Simulation summary

[HSE06@PBE] zinc-blende BeS in F-43m, (110) surface, 15.5 Å film: calculated smallest direct gap = 4.340 eV
[LDA] Ge1 O4 Si1 (100) in P-42_1m, No. 113, 8.6 Å thick layer: calculated smallest direct gap = 2.940 eV
[PBE] rock-salt MgSe (001), 13.6 Å thick layer: calculated smallest direct gap = 2.134 eV; vs lab value: bulk MgSe (zinc blende, F-43m): band gap 4.05 eV (300 K)
[HSE06@PBE] Br6 Sn1 Zn1 in R3, No. 146, sheet, 3 layers thick: calculated smallest direct gap = 2.990 eV
[rev-vdW-DF2] Ga1 N4 Sc1 Y2 (010) in Cm, No. 8, 8.1 Å thick layer: calculated smallest direct gap = 0.591 eV
[PBE] Sc2InAlN4 in P3m1, (11-20) surface, 5.2 Å film: calculated smallest direct gap = 1.216 eV
[HSE06@PBE] Br1 F1 Pb1 (100) in P4/nmm, No. 129, 10.4 Å thick layer: calculated smallest direct gap = 3.805 eV
[PBEsol] orthorhombic ZnGeN2 in Pna21, (100) surface, 13.8 Å film: calculated smallest direct gap = 0.993 eV; vs lab value: bulk ZnGeN2 (Pna21): band gap 3.2 eV (powder, diffuse reflectance at room temperature)